V_Al⁰ in intermetallic TiNiAl2 (P4/mmm, no. 123) (32-atom supercell) was studied in r²SCAN, where its density of states within about 0.4 eV of the Fermi energy equals 0.610 states/eV per atom.

In substituting for Pb in FrPbF3 (R3c) (1 in 6) was studied in optPBE-vdW (remark: doubtful), where its substitutional energy equals 0.99 eV.

Within r²SCAN, K substituting for Sr (10-fold site) in Sr4OCl6 (P63mc) (1 in 16) is found to have a total magnetization of the cell of 1 Bohr magnetons and a maximum atom-resolved spin moment of 0.862 Bohr magnetons.

A (001)-oriented film of Y2CoAl4Ge2 (yttrium cobalt aluminum germanide) (ca. 10 Å thick, in the ordered crystal's own setting, outermost Y sites occupied by Sc) was studied in PBEsol, where its average nearest-neighbour interatomic distance equals 2.605 Å, its thickness excluding van der Waals radii equals 6.533 Å and its nearest-neighbour distance from a substitution site to the rest of the slab equals 2.847 Å.

Within MACE-MPA-0 (machine-learned potential), HgAsP (R3m, no. 160) is found to have an E_form of 0.04 eV per atom.

Within r²SCAN, intermetallic Y2InSn2(100) (P4/mbm, no. 127) (15.4-Å-thick slab) is found to have a surface energy per unit area of 0.79 J/m².

ordered Ta0.75Nb0.25Ru (I4/mmm, no. 139) was studied in MACE-MPA-0 (machine-learned potential), where its shear modulus (VRH average) equals 61.00 GPa, its Young's modulus E in the Hill approximation equals 167.3 GPa, its maximum zone-centre phonon frequency ω_max of the modelled cell equals 205.3 cm^-1, its Hill-averaged Poisson ratio equals 0.371, its vL (polycrystal) equals 4.709 km s⁻¹ and its transverse acoustic velocity vT in polycrystalline form equals 2.129 km s⁻¹.

The (100) surface plane of Sc2HfGe2 (scandium hafnium germanide) (P4/mbm, no. 127) (7.1-Å-thick slab) was studied in HSE06 (remark: doubtful: it includes the strain energy of another functional's geometry), where its surface energy per unit area equals 1.95 J/m².

Within r2SCAN+D3(BJ), a two-dimensional (2D) nanosheet of ordered InSe0.75S0.25 (Pm, no. 6) (layer number N = 1) is found to have a cleavage energy of 0.25 J/m².

Within AM05, Au_Mg in geikielite (magnesium titanium trioxide) (R-3, no. 148) (substituted fraction x = 1/8) (remark: doubtful: it includes the strain energy of another functional's geometry) is found to have a substitutional energy of 7.48 eV.

The (100) surface plane of Nb2CuSi2 (niobium copper silicide) (Immm, no. 71) (5.5-Å-thick slab) was studied in r2SCAN+SOC, where its surface energy per unit area equals 2.61 J/m².

Within r²SCAN, La4Y2Sn3N2 (lanthanum yttrium tin nitride) (Imm2, no. 44) is found to have a mean atomic volume of 28.3 Å³ per atom.

Within HSE03, Ir_Te in paratellurite (tellurium(IV) oxide) (with 6.25% iridium) is found to have a theoretical largest gap near EF of 1.397 eV, a theoretical gap between the highest occupied and lowest unoccupied levels of 1.217 eV, a total magnetization of the cell of 1 Bohr magnetons and a maximum atom-resolved spin moment of 0.566 Bohr magnetons. Measurements on undoped TeO2 (P43212) find a band gap of 3.69 eV (powder, 295 K, diffuse reflectance).

A (100)-oriented film of intermetallic BaCaZn (ca. 14 Å thick, in the ordered crystal's own setting, outermost Ca sites occupied by Cd) was studied in HSE06, where its workfunction equals 2.65 eV.

Within HSE06, Hf4CN3(10-10) (P-3m1, no. 164) (10.9-Å-thick slab) is found to have a density of states within about 0.2 eV of the Fermi energy of 0.220 states/eV per atom.

Within r²SCAN, S_O in ZrPbO4 (zirconium lead oxide) (C2/c, no. 15) (substituted fraction x = 1/16) is found to have a cell parameter a of 7.619 Å, a b-axis lattice constant of 11.37 Å, a c of 5.316 Å, a ⟨dNN⟩ (dopant site, 9-fold coordination) of 2.776 Å and a relative change in volume per atom of 8.547 %.

intermetallic Mo2Ni11PdZn2 (I4/mmm, no. 139) was studied in PBEsol, where its mean atomic volume equals 11.5 Å³ per atom.

CsBr3 (caesium tribromide) (R-3m, no. 166) was studied in WC, where its theoretical minimum direct energy gap equals 2.296 eV.

A (110) film of Ag3Al7 (about 12 Å thick ({551} on the underlying cubic axes), with In for the outermost Al) was studied in PBEsol, where its density of states within about 0.2 eV of the Fermi energy equals 0.393 states/eV per atom.

Nb substituting for Rh in CsCl-type RhIn (Pm-3m) (1 in 16) was studied in GAM, where its substitutional energy equals 2.22 eV.

SrIrCoO6 (P312) was studied in PBEsol, where its bulk modulus B equals 105 GPa.

Ir_Cu⁰ in intermetallic MgIrCuAl (F-43m, no. 216) (32-site supercell, all Δμ = 0 relative to the elemental phases) was studied in MS-B86bl (remark: doubtful: it includes the strain energy of another functional's geometry), where its defect formation energy equals -0.93 eV.

V_Zr⁰ in Li2MgZrSe4 (lithium magnesium zirconium selenide) (P2/m, no. 10) (32-site supercell, all Δμ = 0 relative to the elemental phases) was studied in PBEsol, where its defect formation energy equals 7.30 eV.

Within PBEsol, Zn2Ge3O8(100) (C2/m, no. 12) (9.6-Å-thick slab) is found to have a surface energy per unit area of 0.48 J/m².

Within r²SCAN, Pd5Se (palladium selenide) (C2/m, no. 12) is found to have a density of states within about 0.2 eV of the Fermi energy of 0.734 states/eV per atom.

Within r²SCAN, O_i⁰ in intermetallic LaZnAl (Pnma, no. 62) (24-atom supercell) is found to have a largest displacement of a host atom of 0.269 Å.

The (10-10) surface plane of CeBr3 (cerous bromide) (P6_3/m, no. 176) (13.8-Å-thick slab) was studied in HISS, where its net magnetic moment μ equals 0.25 Bohr magnetons per atom.

intermetallic MgY2Sc(110) (P4mm, no. 99) (9.9-Å-thick slab) was studied in HISS, where its density of states within about 0.2 eV of the Fermi energy equals 0.995 states/eV per atom.

Within MS-B86bl, V_Sb⁰ (8-fold site) in Zr3Pt4Sb4 (zirconium platinum antimonide) (I-42m, no. 121) (33-atom supercell) (remark: doubtful: the moment doesn't fit the electron count, so bands are partly filled on this k-mesh) is found to have a total magnetization of the cell of 0.629 Bohr magnetons and a maximum atom-resolved spin moment of 0.066 Bohr magnetons.

Within MS-B86bl, the (001) surface plane of Ti2Te3 (titanium telluride) (C2/m, no. 12) (17.3-Å-thick slab) (remark: doubtful: the gap is so narrow that the bands may be crossed or inverted) is found to have a theoretical minimum direct energy gap of 0.103 eV.

Vac_V⁰ (site 2 of 2) in intermetallic V2FeGa (Ama2, no. 40) (32-site supercell, all Δμ = 0 relative to the elemental phases) was studied in HSE06 (remark: doubtful: it includes the strain energy of another functional's geometry), where its defect formation energy equals 3.03 eV.

Within r²SCAN, Pb_S⁰ in Pb2MgSSe2 (P3m1, no. 156) (24-site supercell, all Δμ = 0 relative to the elemental phases) is found to have a defect formation energy of 3.86 eV.